## monoclinic ordered ZrGe0.5Si0.5O4 (C2, #5)
PBEsol results
volume: 24.3 Å3/atom

## trigonal Nb2O6Sn (P-3m1, #164), at 2 GPa
GLLB-SC results
hole effective mass (harmonic mean over directions): 1.652 m0

## monoclinic Ge2HfN4 (Cc, #9), +1% biaxial strain in the (100) plane
B3LYP results
calculated E_g (direct): 3.112 eV

## rhombohedral MgO3Sn (R32, #155), on the lattice of CdSnO3
PBEsol results
Voigt–Reuss–Hill shear modulus: 53.62 GPa
VRH Young's modulus: 131.8 GPa
stiffness matrix element C11: 164.3 GPa
stiffness matrix element C12: 50.51 GPa
stiffness matrix element C13: 28.99 GPa

## calcite-type BFeO3, +1.6% uniaxial strain along [0001]
r²SCAN results
remark: not the ground state
total magnetic moment per atom: 1.00 μ_B/atom

## tetragonal GeS4Sb2 (I-4m2, #119)
LDA results
volume: 22.1 Å3/atom

## monoclinic Ge3Si2Sn (Cc, #9), -0.75% biaxial strain in the (001) plane
r²SCAN results
maximum distance from Sn to its first-shell neighbors: 2.619 angstrom
lattice strain Δd/d_0 of the (001) planes: 0.281 %

## rhombohedral Mn3Na2O8V (R-3m, #166), at 4 GPa
PET-OMat-S (machine-learned potential) results
volume: 11.4 Å3/atom

## orthorhombic ordered Sn0.5Ge0.5O2 (Cmmm, #65), +1% biaxial strain in the (001) plane
LDA results
volume: 10.5 Å3/atom

## WMoCuAl5 (P4/mmm)
EAM (force field) results
B_0: 91 GPa

## BiMnO3 (P4mm), at 6 GPa
LDA results
calculated band-gap energy: 0.00 eV
experiment: BiMnO3 (monoclinic distorted perovskite, C2/c) at ambient pressure: band gap 0.9 eV (powder, soft X-ray emission and absorption)

## orthorhombic F6NiPb2 (Cmce, #64)
PBE+U results
total magnetic moment per atom: 0.22 μ_B/atom

## InGa2Al3N6 (Cm)
LDA results
volume: 11.3 Å3/atom

## Ni3Cu3Sn2 (R-3m), at 5 GPa
PBE results
calculated band-gap energy: 0.00 eV

## GeSi2O6 (C2)
PBE results
volume: 13.7 Å3/atom

## TiW (Pm-3m), -0.5% biaxial strain in the (001) plane
EAM (force field) results
strain energy E_s: 0.796 meV per atom
average in-plane stress (tensile positive): -1.537 GPa

## trigonal MoN3Ti2 (P-3m1, #164)
PBEsol results
length of lattice vector a: 2.955 angstrom
c lattice constant: 7.493 angstrom
crystal density: 6.847 g/cc
mean nearest-neighbor separation: 2.103 angstrom

## MoSi2-type Ni2Ta
PBEsol results
length of lattice vector a: 3.135 angstrom
c lattice constant: 7.795 angstrom
crystal density: 12.93 g/cc
mean nearest-neighbor separation: 2.569 angstrom
shortest center-to-vertex distance in the Ta coordination polyhedron: 2.569 angstrom
maximum distance from Ta to its first-shell neighbors: 2.598 angstrom
experiment: a = 3.16, c = 7.95 Å (diffraction)

## RuB2 (Pmmn), -0.8% uniaxial strain along [100]
PET-MAD-S 1.6 (machine-learned potential) results
volume: 8.9 Å3/atom
experiment: unstrained RuB2 (Pmmn): volume 8.97 Å³/atom (diffraction)

## Ni2In-type CoMnSi, on the lattice of MnCoGe
PBEsol results
average DOS within approximately ±0.2 eV of the Fermi level: 0.833 states/eV per atom
DOS spin polarization near E_F: -16.36 %
maximum atom-resolved spin moment: 2.325 μ_B
experiment: unstrained CoMnSi (Pnma): ordered moment 2.2 μB (for Mn, roughly, in the non-collinear state)

## CuInP2Se6, 2D sheet, -2% uniaxial strain along a shortest lattice vector
PBEsol results
remark: doubtful: the cell may not be fully relaxed
ionisation energy: 4.95 eV

## rhombohedral CSi3 (R3m, #160)
PBE results
lowest q = 0 optical phonon frequency ν_opt (minus sign if imaginary): 149.1 1/cm

## GaN (P63/mmc), at 10 GPa
GW (G0W0@PBE) results
calculated E_g (direct): 2.914 eV
experiment: GaN (2H, P63mc) at ambient pressure: band gap 3.39 eV (direct)

## rhombohedral AgAlCu2 (R-3m, #166), at 8 GPa
PBE results
length of lattice vector a: 4.215 angstrom
c lattice constant: 20.72 angstrom
crystal density: 8.184 g/cc
mean nearest-neighbor separation: 2.509 angstrom
shortest center-to-vertex distance in the Al coordination polyhedron: 2.551 angstrom
maximum distance from Al to its first-shell neighbors: 2.879 angstrom

## orthorhombic O2Si (Pna2_1, #33), +3.6% uniaxial strain along [001], other dimensions held
PBEsol results
strain energy E_s: 3.220 meV per atom
tension-positive uniaxial stress: 2.163 GPa

## monoclinic O8Si3Ti (C2/m, #12)
PBE0 results
calculated E_g (direct): 4.298 eV

## SrTiO3 (Amm2), at 4.5 GPa
GW (G0W0@PBE) results
calculated E_g (direct): 3.730 eV
experiment: SrTiO3 (Pm-3m) at ambient pressure: smallest direct gap 3.85 eV (spectroscopic ellipsometry at room temperature)

## tetragonal Te8WZr (P422, #89), on the lattice of TiWTe8
PBEsol results
remark: without LO-TO splitting
highest Γ-point phonon frequency: 212 1/cm

## monoclinic ordered Si0.25Ge0.75O2 (C2, #5), +2% uniaxial strain along [010], other dimensions held
PBEsol results
hole effective mass (harmonic mean over directions): 2.786 m0
strain energy E_s: 0.300 meV per atom
tension-positive uniaxial stress: 0.732 GPa

## tetragonal O4PaY (I4_1/amd, #141), +4.5% biaxial strain in the (001) plane, other dimensions held
PBEsol results
hole effective mass (harmonic mean over directions): 1.112 m0
strain energy E_s: 72.39 meV per atom
average in-plane stress (tensile positive): 18.54 GPa

## tetragonal NbO6Sr2Ti (P4/mmm, #123), +3% biaxial strain in the (001) plane, other dimensions held
PBEsol results
lowest q = 0 optical phonon frequency ν_opt (minus sign if imaginary): 46.42 1/cm

## calcite-type CO3Sr (R-3c, #167), +3% uniaxial strain along [1-100], other dimensions held
HSE06@PBE results
calculated E_g (direct): 6.553 eV